Simulation summary

- PbGe7 [P-4m2, tetragonal]: optB86b-vdW formation energy 0.11 eV atom⁻¹
- Y4AsP2Se [P2/m, monoclinic], (001)-plane biaxial strain: -1.5%: PET-OMat-S (machine-learned potential) cell volume per atom 23.1 Å³ per atom
- Ba2CuIrGe6 [Amm2, orthorhombic]: DFT (PBEsol) incompressibility 77 GPa
- YAuSe2 [C2/m]: hybrid DFT (HSE06) computed bandgap 2.48 eV
- Hg2ZnSeTe2 [Cm, monoclinic]: TASK computed bandgap 0.52 eV
- BaC2 [C2/c, monoclinic]: DFT (PBEsol) cell volume per atom 22.5 Å³ per atom
- WMoO6 [R3m, rhombohedral], at 6 GPa: revPBE0 (remark: without LO-TO splitting) highest-frequency Γ mode without LO–TO splitting 1122 cm^-1
- Rh4Ni [I4/m, tetragonal]: hybrid DFT (HSE06) formation energy 0.08 eV atom⁻¹
- Hf2P2Se [P-3m1, trigonal]: AM05 orientationally averaged effective hole mass (harmonic average) 0.607 m0
- Zr2GaSi2 [C2/c, monoclinic]: DFT (PBEsol) electrical resistivity at 300 K 38.6 uOhm cm
- Ba2Rh4Ge2AsP [Amm2, orthorhombic]: DFT (PBEsol) incompressibility 82 GPa
- CaPtAl [P-62m, hexagonal]: DFT (PBEsol) (remark: without LO-TO splitting) highest-frequency Γ mode without LO–TO splitting 337 cm^-1
- MgSO4 [Cmcm, orthorhombic], at 7.5 GPa: DFT (r2SCAN) incompressibility 116 GPa; vs observed: MgSO4 (Cmcm): bulk modulus = 64.11 GPa (neutron powder diffraction to 6.4 GPa at room temperature)
- MgVO3 [Cmcm, orthorhombic]: PET-OMat-S (machine-learned potential) cell volume per atom 14.5 Å³ per atom; vs observed: MgVO3 (Cmmm): volume = 13.88 Å³/atom (diffraction)
- GeSi5 [I-4m2], -2.4% uniaxial strain along [001]: DFT (r2SCAN) a-axis lattice constant 3.897 Å, c-axis lattice parameter 16.01 Å, ρ 2.909 g/cm³, average nearest-neighbor distance ⟨dNN⟩ 2.356 Å, smallest first-neighbour distance of germanium 2.382 Å, maximum first-shell Ge–neighbour separation r_max 2.382 Å
- MgLiVO4 [Cmcm, orthorhombic], at 5 GPa: HSE06+BSE Eb (lowest direct exciton) 1.970 eV, EX (lowest bright state) 3.530 eV, real part of the complex refractive index at 589 nm with excitonic effects 1.987